formula & symmetry & system & method & result & experiment \\
\hline
Ag2Au2SnPbO4 & C2 & - & DFT-HSE06 & computed smallest direct gap 2.022 eV & - \\
In5AlAs3P3 & P3m1 & - & HSEsol & computed smallest direct gap 0.936 eV & - \\
ordered Mg0.25Zn0.75O & I4/mmm & - & DFT-HSE06 & computed smallest direct gap 4.278 eV & Mg0.25Zn0.75O (alloy, P63mc): band gap 3.83 eV (film, optical absorption) \\
gallium oxide (Ga2O3) & Pbcn & -0.5% biaxial strain in the (010) plane & DFT-HSE06 & computed smallest direct gap 4.529 eV; energy relative to the unstrained cell 0.643 meV/atom; mean in-plane stress, positive in tension -2.220 GPa & unstrained Ga2O3 (β, C2/m): smallest direct gap 4.9 eV (ARPES) \\
LaO2 & Immm & - & optB88-vdW & computed smallest direct gap 2.981 eV & - \\
TlCdFI2 & P21/m & - & DFT-HSE06 & computed smallest direct gap 3.279 eV & - \\
tungsten disulfide (WS2) & P63/mmc & on the lattice of WSe2 & HISS+SOC & computed smallest direct gap 1.461 eV & unstrained WS2 (P63/mmc): smallest direct gap 2.0 eV (300 K, A exciton transition energy, exciton binding not added) \\
zirconium silicate (ZrSiO4) & I-4 & on the lattice of TiSiO4 & DD-r2SCANH & computed smallest direct gap 8.997 eV & - \\
RbNaSn2Cl6 & R3 & on the lattice of KNaSn2Cl6 & DFT-HSE06 & computed smallest direct gap 3.966 eV & - \\
SrSnSeTe & Pmm2 & - & DFT-PBEsol & computed smallest direct gap 0.551 eV & - \\
HfZrGe2O8 & Cmmm & - & DFT-HSE06 & computed smallest direct gap 3.216 eV & - \\
ZnCdSn2P2As2 & C2 & +3% uniaxial strain along [001], other dimensions held & r2SCAN0 & computed smallest direct gap 1.482 eV & - \\